First-principles data

B2 Mo1 [P63/mmc] / PBEsol (remark: without LO-TO splitting) / top zone-centre optical mode: 925 cm^-1
LaZrCo2Si2 [P-3m1], -3% biaxial strain in the (0001) plane / HSE06 (remark: without LO-TO splitting) / top zone-centre optical mode: 363 cm^-1
C1 O5 Zr6 [P4/mmm] / SevenNet-l3i5 (machine-learned potential) (remark: without LO-TO splitting) / top zone-centre optical mode: 575 cm^-1
S3 Sb2 Y4 [P-3m1], constrained to the Bi4Sb2S3 lattice / r²SCAN+D3(BJ) (remark: without LO-TO splitting) / top zone-centre optical mode: 254 cm^-1
SrMg2Bi2 [I4/mmm], +2% biaxial strain in the (001) plane / r2SCAN (remark: without LO-TO splitting) / top zone-centre optical mode: 242 cm^-1
Al1 Si1 Ti2 [P4/mmm] / HSE06 (remark: without LO-TO splitting) / top zone-centre optical mode: 360 cm^-1
argutite (GeO2) / PBEsol (remark: without LO-TO splitting) / top zone-centre optical mode: 817 cm^-1; vs expt.: highest zone-centre phonon = 870 cm⁻¹ (rutile, single crystal, nonpolarized backscattering Raman)
S1 Se1 Sn1 [P21/m] / rev-vdW-DF2 (remark: without LO-TO splitting) / top zone-centre optical mode: 285 cm^-1
Co2 Pd1 Sn4 [R-3m] / r2SCAN (remark: without LO-TO splitting) / top zone-centre optical mode: 213 cm^-1
orthorhombic MoB / optB88-vdW (remark: without LO-TO splitting) / top zone-centre optical mode: 658 cm^-1
Mo1 Ni1 [Pmma] / r2SCAN (remark: without LO-TO splitting) / top zone-centre optical mode: 253 cm^-1
As1 Bi5 Nb5 Ta1 [Imm2] / MACE-MPA-0 (machine-learned potential) (remark: without LO-TO splitting) / top zone-centre optical mode: 195 cm^-1
Pd1 Y3 Zn2 [P-3m1] / r2SCAN (remark: without LO-TO splitting) / top zone-centre optical mode: 171 cm^-1
Hg1 Pd2 Pt8 Zn1 [I4/mmm] / r2SCAN (remark: without LO-TO splitting) / top zone-centre optical mode: 206 cm^-1
Ir1 O2 [P42/mnm], +2% [100] uniaxial strain / PET-OMAD-S (machine-learned potential) (remark: without LO-TO splitting) / top zone-centre optical mode: 765 cm^-1; vs expt.: unstrained Ir1 O2 (rutile, P42/mnm): highest zone-centre phonon = 752 cm⁻¹ (Raman scattering)
Cu1 O4 Sr2 [I4/mmm] / PET-MAD-S 1.6 (machine-learned potential) (remark: without LO-TO splitting) / top zone-centre optical mode: 561 cm^-1
Ba4 Bi1 O1 P1 [I4mm] / PBEsol (remark: without LO-TO splitting) / top zone-centre optical mode: 290 cm^-1
Al4 S2 Si1 Sn1 [I-4] / PBEsol (remark: without LO-TO splitting) / top zone-centre optical mode: 421 cm^-1
F3 H2 P1 [Cmcm] / HSE06+D3 (remark: without LO-TO splitting) / top zone-centre optical mode: 2658 cm^-1
ScRhZn2 [I4/mmm] / PET-OMat-S (machine-learned potential) (remark: without LO-TO splitting) / top zone-centre optical mode: 267 cm^-1
C1 Mo2 Si2 Sr1 [P4/mmm], +1.2% [100]/[001] shear strain / HSE06 (remark: without LO-TO splitting) / top zone-centre optical mode: 547 cm^-1
Mg4 N2 Se1 [Cmcm] / PET-OMat-S (machine-learned potential) (remark: without LO-TO splitting) / top zone-centre optical mode: 591 cm^-1
Ca1 Ge2 In2 [P-3m1] / PET-OMAD-S (machine-learned potential) (remark: without LO-TO splitting) / top zone-centre optical mode: 200 cm^-1
W2GaSi3 [P4mm] / PBEsol (remark: without LO-TO splitting) / top zone-centre optical mode: 410 cm^-1
Cs1 F6 Ti1 Tl1 [P312], constrained to the CsTlZrF6 lattice / PBEsol (remark: without LO-TO splitting) / top zone-centre optical mode: 564 cm^-1
Cl1 Cs2 H1 O1 [P21/m], constrained to the Rb2HOCl lattice / PBEsol (remark: without LO-TO splitting) / top zone-centre optical mode: 3635 cm^-1
Ag2HgPbS2Te2 [Fmm2] / PBEsol (remark: without LO-TO splitting) / top zone-centre optical mode: 253 cm^-1
N1 Sc1 Ti1 [P-6m2], constrained to the ScZrN lattice / HSE12s (remark: without LO-TO splitting) / top zone-centre optical mode: 570 cm^-1
GeSi8C [R3m] / MACE-MPA-0 (machine-learned potential) (remark: without LO-TO splitting) / top zone-centre optical mode: 624 cm^-1
Al5 W1 [R32], +2.4% [1-100] uniaxial strain / HSE06 (remark: without LO-TO splitting) / top zone-centre optical mode: 411 cm^-1
LiAgB2S4 [I-4] / r2SCAN (remark: without LO-TO splitting) / top zone-centre optical mode: 664 cm^-1
Ni5 V1 [P-62m] / PBEsol (remark: without LO-TO splitting) / top zone-centre optical mode: 314 cm^-1